DFT results

At the DFT-r2SCAN level, intermetallic AuSn in Fm$\bar{3}$m shows a unscreened plasma energy of free electrons of 10.27 eV, a lowest plasmon of 10.37 eV, a plasmonic quality −ε1/ε2 at 633 nm of 0.92, a sunlight absorbed by an opaque piece of 14 %, a daylight through a 10 nm film of 14 % and a mean interband ε2 from 800 to 2500 nm of 16.
At the DFT-r2SCAN level, NaMgBeF$_{5}$ (sodium magnesium beryllium fluoride) in C2/c shows an electron density of states mass of 0.59 m_e, an effective density of conduction states at 300 K of 1.1e+19 per cm³, a distance to the next conduction band of 3.33 eV, a hole mass of 16 m_e, a hole density of states mass of 23 m_e and an effective density of valence states at 300 K of 2.7e+21 per cm³.
At the DFT-r2SCAN level, B-type Tm$_{2}$O$_{3}$ shows a shear modulus of 79.0 GPa, a Young's modulus of 205 GPa, a Poisson ratio of 0.30, a density of 9.93 g/cm³, a hydrostatic bulk modulus of 170 GPa and a universal anisotropy index of 0.81. Measurements on it find a bulk modulus of 169 GPa (powder, pressure-volume equation of state). Measurements on Tm2O3 (Ia-3) find a Young's modulus of 179.2 GPa (sonic resonance) and a density of 8.9 g/cm³. Measurements on Tm2O3 (Mn2O3 type, Ia-3) find a shear modulus of 62.91 GPa (polycrystal, 293 K, 96% dense, resonance) and a Poisson's ratio of 0.292 (polycrystal, 293 K, 96% dense, resonance).
According to DFT-r2SCAN, Zr$_{2}$SnSb$_{2}$ (zirconium tin antimonide) in P4/mbm has a mean Bader basin volume (Zr) of 15.9 Å³, a mean Bader basin volume (Sn) of 28.6 Å³ and a mean Bader basin volume (Sb) of 29.9 Å³.
According to DFT-r2SCAN, intermetallic RuPd$_{4}$Pt$_{15}$ in P4/mmm has a states at the Fermi level of 1.63 per eV per atom.
According to DFT-r2SCAN, intermetallic Ba$_{2}$Pd$_{3}$CuSn$_{4}$ in P$\bar{4}$m2 has an interband ε2 (0.5 eV) of 67, an interband ε2 (0.75 eV) of 39, an interband ε2 (1 eV) of 26, an interband ε2 (1.25 eV) of 24, an interband ε2 (1.5 eV) of 22 and an interband ε2 (2 eV) of 11.
According to DFT-r2SCAN, NaCu$_{2}$(SeO$_{4}$)$_{2}$(OH)$_{2}$ in C2/m has an elastic constant (C44) of 28.2 GPa, an elastic constant (C55) of 29.1 GPa, an elastic constant (C66) of 27.0 GPa, an elastic constant (C15) of 6.6 GPa, an elastic constant (C25) of 8.4 GPa and an elastic constant (C35) of -1.3 GPa.
According to DFT-r2SCAN, ScAg3Zn2 in P63/mmc has a volume of 17.2 Å³/atom.